1. AlBNP in C2/m, at 15 GPa: rev-vdW-DF2 cell volume per atom 11.5 Å3/atom
2. GdCoAl5 in P4/mmm: PET-OMat-S (machine-learned potential) cell volume per atom 17.5 Å3/atom
3. MoSiC2 in P-4m2, at 2.5 GPa: DFT (r2SCAN) cell volume per atom 11.6 Å3/atom
4. cubic perovskite CaRuO₃: HSE12s cell volume per atom 11.4 Å3/atom; vs experiment: CaRuO3 (Pnma): volume = 11.29 Å³/atom (diffraction)
5. HfOSe in P4/nmm, -1.5% biaxial strain in the (110) plane: DFT (PBEsol) cell volume per atom 14.0 Å3/atom
6. WInO₄ in P3̄m1, -2% biaxial strain in the (10-10) plane: hybrid DFT (HSE06) cell volume per atom 18.5 Å3/atom
7. Sc₂GeO₂ in I4/mmm: DFT (PBEsol) cell volume per atom 15.5 Å3/atom
8. CuFeBr₂I₂ in P1, +2% biaxial strain in the (001) plane: DFT (PBEsol) cell volume per atom 32.1 Å3/atom
9. 3R-MoSe2 in R3m: rev-vdW-DF2 cell volume per atom 20.5 Å3/atom
10. PdNiAu₆ in I4/mmm: EAM (force field) cell volume per atom 16.0 Å3/atom
11. Co₂In₂SnSb in R3m: DFT (r2SCAN) cell volume per atom 19.3 Å3/atom
12. Mg4Zn3O7 in R-3m, -3% biaxial strain in the (0001) plane: DFT (PBEsol) cell volume per atom 9.1 Å3/atom
13. MgZnLa₂Al₂ in Immm: DFT (PBEsol) cell volume per atom 24.0 Å3/atom
14. Co₃PtNi₂ in P3m1: EAM (force field) cell volume per atom 11.7 Å3/atom
15. ZnPbO₃ in R32, R32 order with 71% unlike pairs: DFT (PBEsol) cell volume per atom 12.3 Å3/atom
16. Ga₄AlN₂As₃ in R3m: DFT (PBEsol) cell volume per atom 17.6 Å3/atom
17. Ca₃Ta₂O₃S₄ in P6₃: OFR2 cell volume per atom 18.2 Å3/atom
18. C6I6 in P21/c: HSE06+D3 cell volume per atom 27.0 Å3/atom; vs experiment: volume = 25.07 Å³/atom (100 K, diffraction)
19. TaPtSi in Pnma, +1.5% biaxial strain in the (001) plane: HSE12 cell volume per atom 15.2 Å3/atom
20. Ga₂AsBi in I4̄2d: DFT (PBEsol) cell volume per atom 26.8 Å3/atom
21. Ga2Ge2O7 in C2/c: DFT (r2SCAN) cell volume per atom 12.1 Å3/atom
22. PrNiO2 in P4/mmm: DFT (r2SCAN) (remark: doubtful) cell volume per atom 12.5 Å3/atom
23. zinc-blende GaSb in F-43m, -1.6% biaxial strain in the (001) plane: DFT (r2SCAN) cell volume per atom 28.3 Å3/atom
24. UAuGa in P6₃/mmc: PBEsol+D3(BJ)-ATM cell volume per atom 18.1 Å3/atom
25. Ge₇Si in P4̄m2, -1.6% biaxial strain in the (001) plane: GFN1-xTB (tight binding) cell volume per atom 23.7 Å3/atom
26. C7H4BrNS in P21, at 1.5 GPa: HSE06+D3 cell volume per atom 11.7 Å3/atom
27. Na₄Au₂I₅Cl in C2/m: SevenNet-l3i5 (machine-learned potential) cell volume per atom 31.7 Å3/atom
28. B-Ta₂O₅ in C2/c, +0.75% uniaxial strain along [100]: WC cell volume per atom 11.9 Å3/atom; vs experiment: unstrained Ta2O5 (Pmmm): volume = 12.73 Å³/atom (diffraction)
29. SrCuZnGe₂ in I4̄m2: DFT (r2SCAN) cell volume per atom 19.2 Å3/atom
30. Zn₃As₂ in R3̄c: TM cell volume per atom 17.8 Å3/atom; vs experiment: Zn3As2 (Pn-3m): volume = 19.61 Å³/atom (diffraction)
31. Ge₂Sn₃C₃ in Pm, +1.5% uniaxial strain along [100]: DFT (r2SCAN) cell volume per atom 18.0 Å3/atom
32. NaCuIn2Se4 in Aem2: DFT (PBEsol) cell volume per atom 27.1 Å3/atom